{"formula": "antimony(III) oxide", "sg": "Pnma, No. 62", "measured": "Sb2O3 (Pccn): optical gap = 3.32 eV (taking the transition as direct, at an unstated temperature, by diffuse reflectance, on a powder); Sb2O3 (phase not stated): band gap = 4.2 eV", "xc": "HSE06", "calculated Eg^dir [eV]": 4.22, "calculated SOC-corrected band gap [eV]": 4.09}